Calculated properties

Formula	Symmetry	experimental value	Theory	Volume [Å³/atom]
tetragonal Mn$_2$Sm$_4$Sb$_3$O$_4$	I4/mmm, tetragonal	-	DFT (r2SCAN)	21
La2In	P63/mmc	-	DFT (r2SCAN)	33
tetragonal BaCuZnH (barium copper zinc hydride)	P4/nmm, tetragonal	-	DFT (r2SCAN)	22
hexagonal Hf$_2$FeTe (hafnium iron telluride)	P6$_3$/mmc, hexagonal	-	DFT (r2SCAN)	21
HfZr5	P-62m	-	DFT (r2SCAN)	23
rhombohedral H$_4$BrI$_3$	R3, rhombohedral	-	r2SCAN+rVV10	27
trigonal Pb$_2$ThO$_4$ (lead thorium oxide)	P$\bar{3}$m1, trigonal	-	hybrid DFT (HSE06)	19
CuAu3	Pm-3m	volume = 15.58 Å³/atom (diffraction)	DFT (r2SCAN)	16
orthorhombic Cs$_2$PdAs$_2$ (cesium palladium arsenide)	Cmcm, orthorhombic	-	r2SCAN+rVV10	33
Ac3GaBr3	Pm-3m	-	r2SCAN+rVV10	36
trigonal HfGa$_5$Al$_2$B$_4$ (hafnium gallium aluminum boride)	P$\bar{3}$m1, trigonal	-	DFT (PBEsol)	13
LiBiF6	R-3	volume = 13.55 Å³/atom (diffraction)	DFT (r2SCAN)	13
monoclinic In$_2$HSe$_3$I	Cm, monoclinic	-	r2SCAN+rVV10	29
rhombohedral RbBrF$_2$	R$\bar{3}$m, rhombohedral	-	r2SCAN+rVV10	20
TaO2(ClO2)	C2	-	r2SCAN+rVV10	15
half-Heusler NiScSb	F$\bar{4}$3m, cubic	-	DFT (r2SCAN)	19
Rb2K5ZnSn	P-6m2	-	DFT (r2SCAN)	64
trigonal ZnGe$_4$S$_5$	P3m1, trigonal	-	r2SCAN+rVV10	20
tetragonal SrIrN (strontium iridium nitride)	P4$_2$/mmc, tetragonal	-	r2SCAN+D3	18
Ag2TeBr6	P-31m	-	r2SCAN+rVV10	30
cubic AuSnSe (gold tin selenide)	P2$_1$3, cubic	-	DFT (r2SCAN)	24
cubic intermetallic LiAuSn	F$\bar{4}$3m, cubic	LiAuSn (P63/mmc): volume = 19.01 Å³/atom (diffraction)	DFT (r2SCAN)	21
triclinic NbTe$_4$I	P$\bar{1}$, triclinic	-	r2SCAN+D4	33
orthorhombic germanium dibromide (GeBr$_2$)	Pmn2$_1$, orthorhombic	GeBr2 (P21/c): volume = 30.49 Å³/atom (diffraction)	optB86b-vdW	30